Q: What does DFT (PBEsol) give for Mg₂Cd₄S₃Se₃ in P3m1, #156 (P = 4 GPa)?
A: The calculated smallest direct gap is 1.099 eV.

Q: What does hybrid DFT (HSE06) give for CdZn3S4 in P3m1 (+2% biaxial strain in the (0001) plane)?
A: The calculated smallest direct gap is 2.832 eV.
In the lab, Cd0.25Zn0.75S (alloy, P63mc) shows a band gap of 3.2 eV (film, optical absorption).

Task: estimate the hybrid DFT (HSE06) result for ordered SrZr₀.₅Ti₀.₅O₃ in P4/mmm, #123.
Answer: calculated smallest direct gap 3.928 eV

Q: What does DFT (LDA) give for zinc oxide?
A: The calculated smallest direct gap is 0.726 eV.
Experiment gives it a band gap of 3.44 eV.

Task: estimate the hybrid DFT (HSE06) result for Zn2SeTe in R3m.
Answer: calculated smallest direct gap 1.581 eV
Measurements on ZnSe0.5Te0.5 (alloy, F-43m) find a band gap of 2.12 eV.

Q: What does revPBE give for cubic BaZrO3 in Pm-3m (-2.4% uniaxial strain along [111])?
A: The calculated smallest direct gap is 3.157 eV.
Experiment gives unstrained BaZrO3 (cubic perovskite, Pm-3m) a smallest direct gap of 5.3 eV (Gamma-Gamma).

Task: estimate the HSE06@PBE result for SnGeO4 in Pmn21 (-0.8% biaxial strain in the (001) plane).
Answer: calculated smallest direct gap 2.477 eV

Q: What does DFT (r2SCAN) give for SnSi₂O₆ in C2, #5?
A: The calculated smallest direct gap is 4.158 eV.